## In3GaAl2N6 (P3m1), +1.2% biaxial strain in the (0001) plane
HSE06 results
strain normal to the (0001) plane: -0.718 %

## CuHgInS3 (P1)
PBEsol results
volume: 22.2 Å³ per atom

## SrPbO2 (Pmc21)
rVV10 results
volume: 18.1 Å³ per atom

## B5N2P2As (Imm2)
r2SCAN results
hole mass (harmonic mean over directions): 0.293 m_e

## Y2Sc2Ge2N (I4/mmm)
r²SCAN+SOC results
density of states within about 0.2 eV of the Fermi level: 0.798 states/eV per atom

## MoIrGeSi (P4mm)
PET-OMat-S (machine-learned potential) results
remark: without LO-TO splitting
highest zone-center phonon: 305 cm⁻¹

## HfZr3Pd2 (P4mm)
HISS results
density of states within about 0.2 eV of the Fermi level: 0.519 states/eV per atom

## In3GaP2Sb2 (Pmm2)
vdW-DF-C09 results
volume: 28.9 Å³ per atom

## Mg3HgTe4 (P-43m), +3% uniaxial strain along [001]
HSE06 results
lowest optical phonon at the zone centre (negative if imaginary): 36.03 cm⁻¹

## quaternary Heusler MnCoNiSn (F-43m)
LDA results
magnetic moment: 1.16 μB per atom
lab value: saturation moment per atom 1.2 μB (5 K, magnetisation isotherm to 50 kOe)

## Hg2SnGeP4 (I-4)
PBEsol results
lowest optical phonon at the zone centre (negative if imaginary): 37.77 cm⁻¹

## NaLiTeO4 (I-4), +2.4% axial strain along [110] at fixed cross-section
B3LYP results
calculated smallest direct gap: 5.044 eV
energy relative to the unstrained cell: 1.329 meV/atom
uniaxial stress, positive in tension: 1.040 GPa

## TlGa4AlP6 (P3m1)
PET-OMat-S (machine-learned potential) results
remark: without LO-TO splitting
highest zone-center phonon: 434 cm⁻¹

## Bi3AlO (Pm-3m)
HSE06 results
formation energy: 0.15 eV per atom

## GaAl4PN4 (P1)
r2SCAN results
remark: doubtful
hole mass (harmonic mean over directions): 1.242 m_e

## GeClI (Pnma)
r²SCAN+rVV10 results
lattice constant a: 8.574 Å
lattice constant b: 4.091 Å
lattice constant c: 10.34 Å
density: 4.302 g/cm³
mean distance to the nearest neighbour: 2.502 Å

## γ-potassium nitrate
LDA results
calculated smallest direct gap: 2.865 eV

## Cd2SnPbGe2P2As2 (P1), -1.6% biaxial strain in the (100) plane
MACE-MPA-0 (machine-learned potential) results
energy relative to the unstrained cell: 2.179 meV/atom
mean in-plane stress, positive in tension: -0.881 GPa

## SnGeIn2S5 (R3m)
optB88-vdW results
density of states within about 0.2 eV of the Fermi level: 0.220 states/eV per atom

## Hf2PtS6 (P-3m1), under uniaxial strain of -1% in the [11-20] direction
HSE06+D3 results
mean transverse strain: 0.240 %

## Mg4HgO5 (I4/m)
AM05 results
lowest optical phonon at the zone centre (negative if imaginary): 102.2 cm⁻¹

## TaSi5Mo2Ru4 (I4/mmm)
HISS results
volume: 13.1 Å³ per atom

## BaSn2O3 (Imma)
PBEsol results
remark: without LO-TO splitting
highest zone-center phonon: 571 cm⁻¹

## LiCuGa2Se2S2 (C2)
SevenNet-0 (machine-learned potential) results
shear modulus (Hill average): 20.93 GPa
Young's modulus (Hill average): 54.95 GPa
highest zone-centre vibration of the computed cell: 338.0 cm⁻¹
energy of mixing from LiCuGa2Se4 and LiCuGa2S4 in the I-4 structure: 4.936 meV/atom
Poisson's ratio (Hill average): 0.312
longitudinal speed of sound in a polycrystal: 4.271 km/s